The (101) surface of CuO (space group P42/mmc) (5.1 Å film) was studied in PBE+D3, where its workfunction equals 5.57 eV. Experimentally, CuO (C2/c) has a work function of 5.34 eV (photoemission).

Within PBE, the (11-20) surface of C3Si (space group R3m) (7.1 Å film) is found to have a workfunction of 5.01 eV.

The (100) surface of CoCu2 (space group I4/mmm) (4.9 Å film) was studied in r²SCAN, where its workfunction equals 4.44 eV.

Within PBE, a (010)-oriented surface of TiTaSi₄ (space group Amm2) (5.3 Å thick film) is found to have a workfunction of 4.71 eV.

A sheet of VCl3 was studied in RPBE, where its workfunction equals 5.83 eV.

A (010)-oriented surface of ScVSiGe (space group Pmc2₁) (5.1 Å thick film) was studied in PBEsol, where its workfunction equals 4.41 eV.

Within r²SCAN, a (100)-oriented surface of tantalum arsenide (space group I4₁md) (5.2 Å thick film) is found to have a workfunction of 4.72 eV.

Within LDA, a (010)-oriented surface of MnP-type PdSn (8.0 Å thick film) is found to have a workfunction of 4.45 eV.

Within PBEsol, As substituting for Te (6-fold site) in a sheet of Sb2SeTe2 (25% As) (remark: doubtful) is found to have a workfunction of 5.36 eV.

Within LDA, a (001) surface slab of niobium metal (thickness t ≈ 12 Å) is found to have a workfunction of 3.85 eV.

A (010)-oriented surface of W₂Co₂BP (space group Pmn2₁) (17.5 Å thick film) was studied in PBEsol, where its workfunction equals 5.04 eV.

The (11-20) surface of AuPdSn2 (space group P-3m1) (6.3 Å film) was studied in PBE, where its workfunction equals 4.15 eV.

A (101̄0)-oriented surface of sodium indate (space group R3̄m) (4.7 Å thick film) was studied in WC, where its workfunction equals 4.19 eV.

Within PBEsol, a (001)-oriented surface of Ta₂NbSi₆ (space group C222) (13.2 Å thick film) is found to have a workfunction of 4.15 eV.

Within r²SCAN+rVV10, a 2D sheet of HfTaTe₄ (space group P2/m) (3 monolayers) is found to have a workfunction of 4.60 eV.

A (101̄0)-oriented surface of 211 MAX phase Zr₂CAl (5.7 Å thick film) was studied in PBEsol, where its workfunction equals 4.13 eV.

Within WC, a (11-20) film of BaSi2 (about 10 Å thick) is found to have a workfunction of 3.15 eV.

A sheet of PtTe (space group R-3m) (1 layer) was studied in r²SCAN, where its workfunction equals 4.77 eV.

Within PBEsol, a (101̄0)-oriented surface of NiZnGa₂ (space group P3̄m1) (10.0 Å thick film) is found to have a workfunction of 4.18 eV.

The (110) surface of Si2CGe (space group Pmn21) (9.2 Å film) was studied in revPBE+D3(BJ), where its workfunction equals 4.24 eV.

The (111) surface of Ag (space group Fm-3m) (7.0 Å film) was studied in PBE, where its workfunction equals 4.46 eV. Experiment gives the (111) surface of Ag (Fm-3m) a work function of 4.46 eV ((111) face).

A (0001)-oriented surface of hcp copper (10.3 Å thick film) was studied in r²SCAN, where its workfunction equals 4.85 eV. When Cu (phase not stated) is measured, the work function is 4.59 eV (one particular crystal face).

Within PBE+D3, a (001)-oriented surface of lanthanum dodecaboride (space group Fm3̄m) (3.8 Å thick film) is found to have a workfunction of 5.04 eV.

Within PBE+D3(BJ), a sheet of TiSnS4 (space group C2/m) (3 layers) (remark: doubtful) is found to have a workfunction of 6.35 eV.